{"formula": "tetragonal Sr2CaRuO6", "sg": "I4/m", "case": "-0.8% equibiaxial strain in (001)", "xc": "DFT (PBEsol)", "magnetization M [μ_B/atom]": 0.20}
{"formula": "cubic BaMn4InO7", "sg": "F-43m", "xc": "r2SCAN meta-GGA", "magnetization M [μ_B/atom]": 1.46}
{"formula": "orthorhombic Ca2VO3", "sg": "Immm", "xc": "DFT-LDA", "magnetization M [μ_B/atom]": 0.00}
{"formula": "triclinic Rh4Co6NiRu", "sg": "P-1", "xc": "DFT (PBEsol)", "magnetization M [μ_B/atom]": 0.94}
{"formula": "tetragonal W2MnRu3", "sg": "P4/mmm", "xc": "mBEEF", "remark": "not the ground state; doubtful", "magnetization M [μ_B/atom]": 0.36}
{"formula": "monoclinic Ba3IrO6", "sg": "C2/m", "case": "+2.4% biaxial strain in (010), no Poisson relaxation", "xc": "r2SCAN meta-GGA", "remark": "doubtful: two programs disagree under PBEsol", "magnetization M [μ_B/atom]": 0.30}
{"formula": "monoclinic MnV5B8", "sg": "C2", "case": "-1.5% equibiaxial strain in (100)", "xc": "HSE06 hybrid DFT", "magnetization M [μ_B/atom]": 0.21}
{"formula": "cubic Sr2ZrRuO6", "sg": "Fm-3m", "xc": "r2SCAN meta-GGA", "magnetization M [μ_B/atom]": 0.20}
{"formula": "ScAgCu2F8", "sg": "I-4", "xc": "r2SCAN+D3(BJ)-ATM", "magnetization M [μ_B/atom]": 0.17}
{"formula": "NiOF3", "sg": "C2/m", "case": "-2.4% uniaxial strain along [010], other dimensions held", "xc": "r2SCAN meta-GGA", "magnetization M [μ_B/atom]": 0.40}
{"formula": "L12 Ni3Au", "lab value": "Ni0.75Au0.25 (alloy, Fm-3m): saturation moment per atom 0.32 μB (quenched solid solution, from saturation magnetisation extrapolated to 0 K)", "xc": "WC", "magnetization M [μ_B/atom]": 0.40}
{"formula": "VI3", "case": "sheet", "xc": "HSE06 hybrid DFT", "magnetization M [μ_B/atom]": 0.50}
{"formula": "cubic CrIr3", "sg": "Pm-3m", "case": "uniaxial strain ε = -0.75% along [111]", "xc": "WC", "magnetization M [μ_B/atom]": 0.28}
{"formula": "Cs4CrGeBr12", "sg": "R-3m", "xc": "r2SCAN+rVV10", "magnetization M [μ_B/atom]": 0.15}
{"formula": "tetragonal La2MnPt3As4", "sg": "P-4m2", "case": "AFM, alternating (001) planes", "xc": "HSE06 hybrid DFT", "magnetization M [μ_B/atom]": 0.00}
{"formula": "HfTaV2O6", "sg": "R3", "xc": "HSE06 hybrid DFT", "remark": "not the ground state", "magnetization M [μ_B/atom]": 0.50}
{"formula": "trigonal HfVS2Se2", "sg": "P-3m1", "case": "at the lattice parameters of HfTaS2Se2", "xc": "DFT-LDA", "magnetization M [μ_B/atom]": 0.13}
{"formula": "monoclinic RbCo3O6", "sg": "C2/m", "case": "+2% biaxial strain in (010), no Poisson relaxation", "xc": "DFT (PBEsol)", "magnetization M [μ_B/atom]": 0.20}
{"formula": "monoclinic SnV2S6", "sg": "C2/m", "case": "AFM, alternating (010) planes", "xc": "HSE06+D3(BJ)", "magnetization M [μ_B/atom]": 0.02}
{"formula": "Cr2MnFeO6", "sg": "C2/c", "xc": "PBE+U", "magnetization M [μ_B/atom]": 0.30}
{"formula": "cubic MnGe (manganese monogermanide)", "sg": "P213", "case": "two-up, two-down spin sequence", "lab value": "MnGe (cubic B20 (FeSi type), P213): saturation moment per atom 1 μB (ceramic, high-field magnetisation)", "xc": "PBEsol+SOC", "magnetization M [μ_B/atom]": 0.00}
{"formula": "rhombohedral Co3Pt2Al3", "sg": "R-3m", "xc": "HSE06 hybrid DFT", "magnetization M [μ_B/atom]": 0.77}
{"formula": "Y6IrO12", "sg": "R-3", "case": "+4.5% uniaxial strain along [0001]", "xc": "r2SCAN meta-GGA", "magnetization M [μ_B/atom]": 0.16}
{"formula": "orthorhombic Cu5Fe", "sg": "Cmmm", "xc": "r2SCAN meta-GGA", "magnetization M [μ_B/atom]": 0.51}